DFT results

At the DFT (r2SCAN) level, Bi2SnCaO8 [#71] shows an E_form of -1.51 eV/atom.

At the vdW-DF3-opt1 level, Hg2MgPb3Te6 [#65] (8 GPa) shows a DOS near E_F (about ±0.4 eV) of 0.276 states/eV per atom.

At the BEEF-vdW level, CuFeHf4P2 [#6] (+3% strain along [001], no Poisson relaxation) shows a calculated band gap of 0.00 eV.

At the DFT (PBEsol) level, cubic zirconia [#225] shows a lowest optical phonon frequency at Γ (imaginary shown as negative) of 246.5 cm⁻¹.

At the hybrid DFT (HSE06) level, IrFe3 [#123] (biaxial ε_∥ = +3.6%, (001) plane) shows a calculated band gap of 0.00 eV.

According to PET-OMat-S (machine-learned potential), InCo4U [#216] (remark: without LO-TO splitting) has a highest phonon wavenumber at q = 0 (without LO–TO splitting) of 305 cm⁻¹.

At the hybrid DFT (HSE06) level, TiMg2SiN4 [#31] (biaxial ε_∥ = +0.5%, (001) plane) shows a length of lattice vector a of 6.396 Å, a cell parameter along the b axis of 5.712 Å, a unit-cell edge length c of 5.018 Å, a density ρ of 3.272 g/cm^3, a mean nearest-neighbour distance of 1.842 Å and a shortest center-to-vertex distance in the Mg coordination polyhedron of 2.039 Å.

At the hybrid DFT (HSE06) level, RbCaSbCl6 [P312] shows a calculated minimum direct energy gap of 4.467 eV.

At the DFT (PBEsol) level, PbPdTi [#216] shows a lowest optical phonon frequency at Γ (imaginary shown as negative) of 165.2 cm⁻¹ and a birefringence Δn (n_e − n_o) of 0.000.

At the rVV10 level, C4H9PO4S [Pc] (+3% uniaxial strain along [001], other dimensions held) shows a harmonic mean of the directional hole effective masses of 1.923 m₀, a total energy per atom referenced to zero strain of 0.594 meV/atom and an applied uniaxial stress (σ > 0 for tension) of 0.632 GPa.

In the lab, Ti (P63/mmc) shows a volume of 17.66 Å³/atom (diffraction). According to DFT (PBEsol), ω-titanium has a volume per atom of 16.4 Å^3/atom.

According to r2SCAN+rVV10, CH6F6N3As [#166] (4.5 GPa) has a volume per atom of 8.0 Å^3/atom.

At the mBEEF level, Ni5CoSi6 [#25] shows a volume per atom of 11.1 Å^3/atom.

In experiments on unstrained Si (Fd-3m), the hole mass is 0.5 m_e (single effective mass). At the DFT (LDA) level, silicon [#12] (biaxial ε_∥ = +3.6%, (010) plane) shows a harmonic mean of the directional hole effective masses of 0.267 m₀, a total energy per atom referenced to zero strain of 31.38 meV/atom and an average in-plane normal stress (+ tensile, − compressive) of 6.562 GPa.

Experiment gives unstrained In2Ge2O7 (C2/m) a volume of 12.54 Å³/atom (diffraction). At the DFT (PBEsol) level, cubic indium germanate (biaxial ε_∥ = -1.5%, (111) plane) shows a volume per atom of 10.4 Å^3/atom.

According to HSE06+D3, indium selenide chloride [#59] has a threshold energy for strong absorption (10 per micrometer) of 3.411 eV, a reflectivity R(λ = 589 nm) of 17.96 %, a refractive index at 589 nm of 2.470, a k (589 nm) of 0.040, a refractive index at 193 nm of 2.112 and a k (193 nm) of 1.320.

According to SevenNet-0+D3(BJ) (machine-learned potential), In2Ga3P5 [Cm] (-1.2% uniaxial strain along [010]) has a total energy per atom referenced to zero strain of 0.735 meV/atom and an applied uniaxial stress (σ > 0 for tension) of -0.891 GPa.

According to DFT (PBEsol), Zr3IrNi3Si5 [R3m] has an E_form of -0.54 eV/atom.

According to DFT (PBEsol), SnFeU [#189] (remark: doubtful) has an E_form of -0.05 eV/atom.

At the PET-OMat-S (machine-learned potential) level, SnCdAg2Se4 [#39] shows a polycrystalline shear wave velocity of 1.478 km s⁻¹ and an elastic Debye temperature θ_D of 160.8 K.

According to hybrid DFT (HSE06), MnRb2H4 [#139] (at the lattice parameters of Rb2MgH4) (remark: doubtful) has a calculated band gap of 1.48 eV.

According to DFT (r2SCAN), lithium tantalate [#227] has a harmonic mean of the directional hole effective masses of 1.308 m₀.

At the PET-MAD-S 1.6 (machine-learned potential) level, Ti3Te [#223] (uniaxial strain ∥ [001]: +2%) shows a total energy per atom referenced to zero strain of 3.920 meV/atom and an applied uniaxial stress (σ > 0 for tension) of 3.572 GPa.

In the lab, unstrained BiSe (Fm-3m) shows a volume of 26.87 Å³/atom (diffraction). At the rVV10 level, nevskite (bismuth monoselenide) (uniaxial strain ∥ [1-100]: +1.5%) shows a volume per atom of 31.2 Å^3/atom.